{"compound": "ordered Zr0.5Ti0.5N", "space_group": "#187", "method": "r²SCAN", "DOS near EF (about ±0.2 eV) [states/eV per atom]": 0.280, "Fermi-surface average of vF [10⁵ m/s]": 4.176, "free-carrier plasma energy averaged over all directions [eV]": 4.363, "basal-plane Drude plasma energy ħω_p [eV]": 3.377, "Drude plasma energy ħω_p along the c axis [eV]": 5.855, "orientationally averaged ρλ figure of merit [10⁻¹⁶ Ω m²]": 14.59}
{"compound": "Ta6W4CuRh", "space_group": "I4/mmm", "method": "PET-MAD-S 1.6 (machine-learned potential)", "Voigt–Reuss–Hill shear modulus [GPa]": 69.66, "Young's modulus E in the Hill approximation [GPa]": 186.7, "frequency of the highest optical mode at Γ in the computed cell [cm^-1]": 185.1, "alloy formation enthalpy from the P4/mmm parent compounds Ta3W2Cu and Ta3W2Rh [meV per atom]": -10.42, "Poisson's ratio (Voigt–Reuss–Hill average)": 0.340, "polycrystalline longitudinal sound velocity [km/s]": 4.140}
{"compound": "CN", "space_group": "#58", "system": "+0.8% biaxial strain in the (010) plane", "method": "mBJ", "theoretical energy gap [eV]": 4.73}
{"compound": "AgSn3", "space_group": "#123", "method": "PET-OMat-S (machine-learned potential)", "heat of formation [eV atom⁻¹]": 0.03}
{"compound": "CO3Sr", "space_group": "#160", "system": "-0.75% uniaxial strain along [0001]", "method": "SCAN", "cell volume per atom [Å3/atom]": 12.6, "observed": "unstrained CO3Sr (Pnma): volume = 12.76 Å³/atom (diffraction)"}
{"compound": "MgTe", "space_group": "Fm-3m", "method": "HSE", "theoretical energy gap [eV]": 1.04, "observed": "MgTe (phase not stated): band gap = 3.49 eV"}
{"compound": "Pb3STeSe", "space_group": "C2/m", "method": "PET-OMat-S (machine-learned potential)", "cell volume per atom [Å3/atom]": 30.7}
{"compound": "β-BMo", "space_group": "#63", "system": "-0.8% biaxial strain in the (001) plane", "method": "rev-vdW-DF2", "cell volume per atom [Å3/atom]": 10.2, "observed": "unstrained BMo (I41/amd): volume = 10.23 Å³/atom (diffraction)"}
{"compound": "BaCa2O4Zn", "space_group": "#65", "method": "GGA-PBEsol", "heat of formation [eV atom⁻¹]": -2.36}
{"compound": "HgPSb", "space_group": "#156", "method": "rVV10", "remark": "without LO-TO splitting", "highest-frequency Γ mode without LO–TO splitting [cm^-1]": 322}
{"compound": "ordered Ti2Mo0.5W0.5C2", "space_group": "#6", "system": "+0.75% biaxial strain in the (001) plane", "method": "r²SCAN", "DOS near EF (about ±0.2 eV) [states/eV per atom]": 0.291, "strain energy [meV per atom]": 2.049, "mean biaxial stress (tension positive) [GPa]": 3.525}
{"compound": "MgZrTiO5", "space_group": "Cmc21", "system": "at 8 GPa", "method": "GGA-PBEsol", "lowest optical-branch frequency at the BZ center (negative for an imaginary mode) [cm^-1]": 99.87, "mean clamped-ion dielectric constant": 4.513, "direction-averaged n(0)": 2.124}
{"compound": "BaF6Sn", "space_group": "#166", "method": "r2SCANh", "theoretical energy gap [eV]": 7.16}
{"compound": "Al2Mg2S3Te2", "space_group": "#164", "system": "at 3 GPa", "method": "DD-RSH-CAM+SOC", "theoretical energy gap [eV]": 2.81}
{"compound": "FeGaGe", "space_group": "#216", "method": "LDA (VWN)", "DOS near EF (about ±0.2 eV) [states/eV per atom]": 0.844, "Fermi-surface average of vF [10⁵ m/s]": 4.249}
{"compound": "Nb3Rh", "space_group": "#225", "method": "TPSS", "remark": "doubtful", "Fermi-surface average of vF [10⁵ m/s]": 3.362}
{"compound": "Al3BaZn", "space_group": "#119", "method": "r2SCAN-L", "DOS near EF (about ±0.2 eV) [states/eV per atom]": 0.361}
{"compound": "MgPb2SSe2", "space_group": "#44", "method": "HSE", "theoretical smallest direct gap [eV]": 1.699}
{"compound": "Au4Zr", "space_group": "#87", "method": "r²SCAN", "DOS near EF (about ±0.4 eV) [states/eV per atom]": 0.403, "frequency of the highest optical mode at Γ in the computed cell [cm^-1]": 181.4}
{"compound": "BiHgP", "space_group": "#156", "method": "LDA", "theoretical energy gap [eV]": 0.00}
{"compound": "InRuZr2", "space_group": "#123", "method": "GGA-PBEsol", "DOS near EF (about ±0.2 eV) [states/eV per atom]": 0.800, "Fermi-surface average of vF [10⁵ m/s]": 2.676}
{"compound": "Rb2TlAsO4", "space_group": "Imm2", "method": "MACE-MPA-0 (machine-learned potential)", "cell volume per atom [Å3/atom]": 21.6}
{"compound": "ordered ScSe0.5Te0.5", "space_group": "#194", "method": "GGA-PBEsol", "heat of formation [eV atom⁻¹]": -1.40}
{"compound": "O7Sb2Sc2Sr", "space_group": "#155", "method": "GGA-PBEsol", "C13 [GPa]": 18.86, "C33 [GPa]": 43.59, "C44 [GPa]": 7.40, "Poisson's ratio (Voigt–Reuss–Hill average)": 0.353, "polycrystalline longitudinal sound velocity [km/s]": 3.809, "isotropic aggregate VS [km/s]": 1.817}